{"compound": "PtLi8", "space_group": "I4/mmm", "method": "BEEF-vdW", "heat of formation [eV per atom]": -0.2}
{"compound": "SrCaZr2O6", "space_group": "No. 31", "method": "DFT (PBEsol)", "heat of formation [eV per atom]": -3.4}
{"compound": "MgZn2HgTe4", "space_group": "No. 82", "method": "HSE06 hybrid DFT", "heat of formation [eV per atom]": -0.6}
{"compound": "RuCu3Al4", "space_group": "No. 123", "method": "MACE-MPA-0 (machine-learned potential)", "heat of formation [eV per atom]": -0.4}
{"compound": "LaAgSeTe", "space_group": "R-3m", "method": "GAM", "remark": "doubtful: it includes the strain energy of another functional's geometry", "heat of formation [eV per atom]": -0.9}
{"compound": "LiHf2N3", "space_group": "No. 164", "method": "DFT (PBEsol)", "heat of formation [eV per atom]": -1.7}
{"compound": "VPt3", "space_group": "No. 194", "method": "HSE06 hybrid DFT", "remark": "doubtful: the run may have ended in a false, metastable or unconverged electronic or spin state", "heat of formation [eV per atom]": -0.6, "observed": "VPt3 (I4/mmm): formation enthalpy -110 kJ/mol (direct synthesis calorimetry at 1473 K)"}
{"compound": "Ba2Pb4TiO8", "space_group": "No. 139", "method": "LAK", "heat of formation [eV per atom]": -2.1}